| Crystal | Space group | Case | Functional | Remark | ω_max(Γ) [1/cm] | measured |
|---|---|---|---|---|---|---|
| Cd2Hg2SeTe3 | P3m1 | - | PBEsol | without LO-TO splitting | 178 | - |
| Nb2 Te1 | P4/nmm | - | rVV10 | without LO-TO splitting | 230 | - |
| Mn2 Mo1 Si1 | Fm-3m | - | PET-OMAD-S (machine-learned potential) | without LO-TO splitting | 330 | - |
| Ge1 O3 Zn1 | Amm2 | - | r2SCAN+D3(BJ)-ATM | without LO-TO splitting | 853 | - |
| Au1 Ba2 P1 | Fm-3m | - | MACE-MPA-0 (machine-learned potential) | without LO-TO splitting | 126 | - |
| Bi1 Na1 Sr1 Zn1 | F-43m | using the NaSrHgBi cell parameters | PBEsol | without LO-TO splitting | 135 | - |
| HgInPTe | R3m | - | PET-MAD-S 1.6 (machine-learned potential) | without LO-TO splitting | 297 | - |
| Al3 Ga2 Sb5 | Imm2 | - | PET-OMAD-S (machine-learned potential) | without LO-TO splitting | 322 | - |
| Ag2 Te4 Ti1 Zn1 | I-4 | - | r2SCAN | without LO-TO splitting | 273 | - |
| Cd1 Mg3 S2 Te2 | Pm | - | LDA | without LO-TO splitting | 356 | - |
| Ge1 Mg4 S2 Se3 | Cm | - | r2SCAN | without LO-TO splitting | 264 | - |
| Au3GaAlSb5 | R3m | - | PET-OMAD-S (machine-learned potential) | without LO-TO splitting | 308 | - |
| fergusonite YTaO4 | C2/c | - | r2SCAN | without LO-TO splitting | 820 | highest zone-centre phonon 825 cm⁻¹ (powder, Raman at room temperature) |
| NbMoCN | R3m | on the lattice of NbZrCN | PBEsol | without LO-TO splitting | 637 | - |
| MgAgCl3 | P-31m | +1.2% biaxial strain in the (11-20) plane | r2SCAN | without LO-TO splitting | 296 | - |
| I4 K1 Na1 Tl2 | P2/m | - | r2SCAN | without LO-TO splitting | 126 | - |
| Nb1 W2 | Cmcm | (100) biaxial strain, ε = +2.4% | PBEsol | without LO-TO splitting | 241 | - |
| Sn7Ge | Cm | at 4 GPa | PET-OMat-S (machine-learned potential) | without LO-TO splitting | 223 | - |
| Cu3Au-type Mn3Ge | - | - | PBEsol | without LO-TO splitting | 306 | - |
| Ca1 Ge1 Ir2 Si1 | I4mm | - | N12 | without LO-TO splitting | 416 | - |
| Ru1 V4 W1 | Cmmm | (001) biaxial strain, ε = -1% | PET-MAD-S 1.6 (machine-learned potential) | without LO-TO splitting | 342 | - |
| Zr3Bi2 | R-3m | on the lattice of Ti3Bi2 | PBEsol | without LO-TO splitting | 292 | - |
| V3B4 | Immm | +2% uniaxial strain along [100], other dimensions held | r2SCAN | without LO-TO splitting | 896 | - |
| TeSe2 | C2/m | -1% uniaxial strain along [001] | optB88-vdW | without LO-TO splitting | 182 | - |